First-principles data

Compound & Symmetry & Method & Shear modulus [GPa] & Young modulus [GPa] & measured \\
\hline
palmierite-type Ba3Nb2O8 & - & r²SCAN & 27 & 73 & - \\
HfGe7Se16 & P-4 & r2SCAN+rVV10 & 12 & 30 & - \\
Na3LiGa3Ge3O12(OH) & R3c, rhombohedral & r²SCAN & 21 & 55 & - \\
LiZn2F5 & Cmcm & r²SCAN & 25 & 67 & - \\
VTc2As & Fm-3m, cubic & r2SCAN+rVV10 & 69 & 190 & - \\
ordered W2Ge0.5Si2.5 & Pmma, orthorhombic & r²SCAN & 191 & 451 & - \\
Mg3Al14O24 & P-3m1, trigonal & r²SCAN & 118 & 293 & - \\
BiGeSbO6 & P312, trigonal & r²SCAN & 75 & 193 & - \\
La2Sc3RuSn2 & P4/mmm, tetragonal & r²SCAN & 39 & 100 & - \\
Zr2Co3Sn2 & R3m, rhombohedral & r²SCAN & 75 & 189 & - \\
strontia & P4/mnc, tetragonal & r²SCAN & 47 & 119 & SrO (Fm-3m): shear modulus 58.1 GPa (298 K); SrO (cubic, Fm-3m): Young's modulus 143 GPa (293 K, polycrystal average from single-crystal data) \\
ordered CoGe0.25Si1.75 & Fd-3m, cubic & r²SCAN & 75 & 198 & - \\
Sc11ThN12 & P4/mmm & r²SCAN & 144 & 348 & - \\
Rb3AlO3 & P-1, triclinic & r²SCAN & 13 & 36 & - \\
lithium disilicate & P2/c, monoclinic & r²SCAN & 40 & 102 & Li2Si2O5 (Ccc2): Young's modulus 122 GPa (polycrystal, 295 K, ultrasonic resonance); Li2Si2O5 (amorphous): shear modulus 30 GPa \\
ZrTa4S & P4/nmm, tetragonal & r²SCAN & 61 & 156 & - \\
Hf2TiO6 & P-1, triclinic & r²SCAN & 52 & 142 & - \\
Ir2Cu3 & R-3m, rhombohedral & r²SCAN & 107 & 278 & - \\
CaAl2Si2-type BaCd2As2 & P-3m1, trigonal & r2SCAN+rVV10 & 30 & 77 & - \\
Hf2BTe & P63/mmc, hexagonal & r²SCAN & 94 & 226 & - \\
Mg2InAsTe2 & Cmc21, orthorhombic & r2SCAN+rVV10 & 16 & 43 & - \\
Ga5Al3GeO14 & C2/m, monoclinic & r²SCAN & 94 & 240 & - \\
KAlAs2S5 & P1, triclinic & r²SCAN & 11 & 27 & - \\
Li5BeVSiO8 & P-42m, tetragonal & r²SCAN & 56 & 141 & - \\